compound, symmetry, system, functional, remark, result, observed
LaScIn2O6, R-3, +0.8% uniaxial strain along [11-20], r²SCAN, without LO-TO splitting, highest zone-center phonon frequency 588 cm⁻¹, -
BaRuCdH6, Cm, -, PBEsol+DMFT, -, largest lasting moment of a d shell in the paramagnet 0.000 μB; largest instantaneous moment of a d shell 1.238 μB, -
chalcopyrite MgSiN2, -, +4.5% [110] uniaxial strain, r²SCAN, -, lowest optical phonon at the zone centre (negative if imaginary) 272.1 cm⁻¹; mean lattice thermal conductivity at 300 K 49.73 W/(m K); lattice thermal conductivity across the c axis at 300 K 53.58 W/(m K); lattice thermal conductivity along the c axis at 300 K 42.03 W/(m K); mean lattice thermal conductivity at 300 K with a single isotope of each element 52.27 W/(m K), "unstrained MgSiN2 (Pna21): thermal conductivity 23 W/(m K) (polycrystal, 300 K), thermal conductivity 21.9 W/(m K) (ceramic)"
ordered MgS0.5Se0.5, I-42d, -, r²SCAN, -, volume 24 Å³ per atom, -
MoP2, C2/m, (001) in-plane biaxial strain of -3%, PET-OMat-S (machine-learned potential), -, lowest optical phonon at the zone centre (negative if imaginary) 176.8 cm⁻¹, -
ZrN2O6F2, P-3m1, -, AK13, -, mean electronic relative permittivity 3.237; long-wavelength refractive index (mean over directions) 1.799; birefringence (extraordinary less ordinary index) -0.190, -
SnCdS2, R-3m, -, N12, -, formation energy -0.4 eV per atom, -
V5Ni, P2/m, -, r²SCAN, -, density of states within about 0.4 eV of the Fermi level 1.200 states/eV per atom; highest zone-centre vibration of the computed cell 305.1 cm⁻¹, -